First-principles data

formula; symmetry; system; observed; method; remark; result
GeCSi6; R3; biaxially strained by -2% in the (0001) plane; -; DFT-r2SCAN; -; "mean density of states in a window of roughly ±0.2 eV centred on E_F 0.131 states/eV per atom; ΔE vs. the undeformed cell 8.834 meV atom⁻¹; mean in-plane normal stress in the tension-positive convention -4.256 GPa"
FeMn2CSn; P4/mmm; uniaxial strain ε = +1.5% along [100]; -; DFT-PBEsol; -; "mean density of states in a window of roughly ±0.2 eV centred on E_F 0.881 states/eV per atom; DOS spin polarization near E_F -17.23 %; largest atomic spin magnetic moment 1.563 μB"
L21 AlFeCo2; -; -; -; LAK; doubtful; "mean density of states in a window of roughly ±0.2 eV centred on E_F 0.300 states/eV per atom; DOS spin polarization near E_F 14.34 %"
La2NP; R-3m; under biaxial strain of -4.5% in the (0001) plane, other dimensions fixed; -; DFT-PBE; doubtful; mean density of states in a window of roughly ±0.2 eV centred on E_F 0.191 states/eV per atom
Ni2YbSiGe; I4mm; -; -; DFT-r2SCAN; -; mean density of states in a window of roughly ±0.2 eV centred on E_F 0.588 states/eV per atom
MoAs (molybdenum monoarsenide); P63/mmc; -; -; DFT-PBE; -; "mean density of states in a window of roughly ±0.2 eV centred on E_F 0.505 states/eV per atom; mean Fermi velocity ⟨v_F⟩ 5.191 10⁵ m/s"
TaAs (tantalum arsenide); F-43m; -; -; WC; -; "mean density of states in a window of roughly ±0.2 eV centred on E_F 1.102 states/eV per atom; mean Fermi velocity ⟨v_F⟩ 2.938 10⁵ m/s; energy relative to the I41md phase 1176 meV atom⁻¹"
tungsten molybdenum silicide (WMoSi4); C2/m; uniaxial strain ε = +3% along [001]; -; DFT-PBEsol; -; "mean density of states in a window of roughly ±0.2 eV centred on E_F 0.101 states/eV per atom; ΔE vs. the undeformed cell 13.45 meV atom⁻¹; σ_uniaxial (tensile > 0) 10.70 GPa"
rhombohedral bismuth ferrite; R3c; -; ordered moment = 4.11 μB (rhombohedrally distorted perovskite, single crystal, for Fe); DFT-PBEsol; not the ground state; "mean density of states in a window of roughly ±0.2 eV centred on E_F 0.619 states/eV per atom; DOS spin polarization near E_F -64.74 %; largest atomic spin magnetic moment 2.794 μB"
TiSe2; -; sheet; -; DFT-PBE; doubtful; mean density of states in a window of roughly ±0.2 eV centred on E_F 0.242 states/eV per atom
intermetallic MgPd3; Cmmm; under uniaxial strain of -3.6% in the [001] direction, other dimensions fixed; -; DFT-PBE; doubtful: the average over energy may be far from the value at the Fermi level itself, and can even change the other way; "mean density of states in a window of roughly ±0.2 eV centred on E_F 0.682 states/eV per atom; mean Fermi velocity ⟨v_F⟩ 4.198 10⁵ m/s"
fluorite-type Ga2Pt; -; biaxially strained by -0.8% in the (001) plane; -; DFT (LDA); -; "mean density of states in a window of roughly ±0.2 eV centred on E_F 0.375 states/eV per atom; mean Fermi velocity ⟨v_F⟩ 10.63 10⁵ m/s; ΔE vs. the undeformed cell 0.543 meV atom⁻¹; mean in-plane normal stress in the tension-positive convention -0.552 GPa"
intermetallic LaPd5; P6/mmm; -; -; DFT-PBE; -; mean density of states in a window of roughly ±0.2 eV centred on E_F 0.813 states/eV per atom
Pt2PdNiSi4; Pm; -; -; DFT (LDA); -; mean density of states in a window of roughly ±0.2 eV centred on E_F 0.259 states/eV per atom
intermetallic AgAu2Bi; F-43m; -; -; DFT-PBEsol; -; "mean density of states in a window of roughly ±0.2 eV centred on E_F 0.398 states/eV per atom; mean Fermi velocity ⟨v_F⟩ 9.940 10⁵ m/s"
ruthenium nickel germanide (RuNiGe2); P21; biaxially strained by -3% in the (010) plane; -; AM05; doubtful; mean density of states in a window of roughly ±0.2 eV centred on E_F 0.177 states/eV per atom
AlB2-type scandium diboride; -; uniaxial strain ε = -1% along [1-100]; -; DFT-PBEsol; -; "mean density of states in a window of roughly ±0.2 eV centred on E_F 0.307 states/eV per atom; mean Fermi velocity ⟨v_F⟩ 6.085 10⁵ m/s; ΔE vs. the undeformed cell 1.773 meV atom⁻¹; σ_uniaxial (tensile > 0) -5.147 GPa"
lanthanum cadmium indium carbide (La6CdInC2); P4/mmm; -; -; LAK; -; mean density of states in a window of roughly ±0.2 eV centred on E_F 0.806 states/eV per atom
intermetallic TiVMnRu; P4mm; -; -; DFT-PBEsol; -; "mean density of states in a window of roughly ±0.2 eV centred on E_F 0.302 states/eV per atom; mean Fermi velocity ⟨v_F⟩ 4.279 10⁵ m/s"
zirconium vanadium ruthenium silicide (Zr2VRu3Si3); Amm2; -; -; revTPSS; -; "mean density of states in a window of roughly ±0.2 eV centred on E_F 0.588 states/eV per atom; DOS spin polarization near E_F 20.36 %; largest atomic spin magnetic moment 1.028 μB"
A15 PtMo3; Pm-3n; uniaxial strain ε = -2.4% along [111]; -; DFT-PBE; -; mean density of states in a window of roughly ±0.2 eV centred on E_F 0.987 states/eV per atom
SiPbN2F2; Cmmm; -; -; PBE+D3(BJ); doubtful; mean density of states in a window of roughly ±0.2 eV centred on E_F 0.395 states/eV per atom
ZrCrN2; P-6m2; on the lattice of ZrWN2; -; MS2; -; "mean density of states in a window of roughly ±0.2 eV centred on E_F 0.373 states/eV per atom; mean Fermi velocity ⟨v_F⟩ 4.866 10⁵ m/s; DOS spin polarization near E_F 13.78 %; largest atomic spin magnetic moment 2.931 μB"
intermetallic TaTiW2; Pmmm; -; -; DFT-r2SCAN; -; "mean density of states in a window of roughly ±0.2 eV centred on E_F 1.182 states/eV per atom; mean Fermi velocity ⟨v_F⟩ 4.615 10⁵ m/s"